Simulation summary

Formula & Symmetry & System & Method & Result & expt. \\
\hline
Ni3Sn4 & C2/m & +1.6% biaxial strain in the (010) plane & PET-OMAD-S (machine-learned potential) & E_strain 4.112 meV/atom; average of the two in-plane principal stresses (tension taken as positive) 2.338 GPa & - \\
InGaNAs & R3m & +1% biaxial strain in the (11-20) plane & GGA-PBEsol & electronic DOS in a window of about ±0.2 eV centered on the Fermi energy 0.333 states/eV per atom; average of the two in-plane principal stresses (tension taken as positive) 1.164 GPa & - \\
B2 AuMn & Pm-3m & - & GGA-PBE & mass density 12.79 g/cm³; mean nearest-neighbor separation 2.769 Å; a-axis lattice constant 3.198 Å; average distance from the Au site to its 8 nearest neighbors 2.769 Å & a = 3.255 Å (β, CsCl type) \\
Sb2Se2Te & R3m & - & rev-vdW-DF2 & mean atomic volume 28.9 Å³/atom & volume = 28.79 Å³/atom (diffraction) \\
VFeSi2 & P2_1 & - & GGA-PBE & theoretical band gap 0.00 eV & - \\
Zn5HgSe6 & Pm & -1% biaxial strain in the (001) plane & SevenNet-l3i5 (machine-learned potential) & mean atomic volume 24.5 Å³/atom & - \\
PbCsFBr2 & P4/mmm & -1.5% uniaxial strain along [110] & GGA-PBE & mean atomic volume 35.9 Å³/atom & - \\
SnPbF2Cl2 & P4mm & - & GGA-PBE & hole eff. mass (directional harmonic avg.) 1.218 m_e & - \\
SnHgMn2 & Pmmm & +4.5% biaxial strain in the (100) plane & GGA-PBE & mean atomic volume 18.9 Å³/atom & - \\
MoTi2N3 & Immm & - & MACE-MPA-0 (machine-learned potential) & mean atomic volume 9.7 Å³/atom & - \\
hcp Co & P63/mmc & +3.6% biaxial strain in the (0001) plane & r²SCAN & magnetic moment 1.76 μB/atom & unstrained Co (P63/mmc): saturation moment per atom = 1.72 μB (from saturation magnetisation) \\
Au4AsF & P-43m & - & GGA-PBEsol & frequency of the lowest Γ-point optical mode (negative values denote imaginary frequencies) -28.32 cm-1 & - \\
Cd3Cu5 & Pmm2 & - & PET-MAD-S 1.6 (machine-learned potential) & formation energy 0.13 eV/atom & - \\
zinc-blende AlP & F-43m & - & GFN1-xTB (tight binding) & B_0 69 GPa & bulk modulus = 95 GPa \\
CdTaSe2 & P-6m2 & - & rev-vdW-DF2 & electronic DOS in a window of about ±0.2 eV centered on the Fermi energy 0.599 states/eV per atom; mean magnitude of the group velocity on the Fermi surface 4.143 10⁵ m/s; VRH shear modulus G 19.18 GPa; Young's modulus (Voigt–Reuss–Hill average) 50.22 GPa; elastic stiffness coefficient c11 115.3 GPa; elastic stiffness coefficient c12 27.40 GPa & - \\
Ga2ZnRuSc4 & R-3m & - & PET-OMAD-S (machine-learned potential) & VRH shear modulus G 41.71 GPa; Young's modulus (Voigt–Reuss–Hill average) 109.3 GPa; elastic stiffness coefficient c11 169.0 GPa; elastic stiffness coefficient c12 66.53 GPa; elastic stiffness coefficient c13 48.50 GPa; elastic stiffness coefficient c33 196.0 GPa & - \\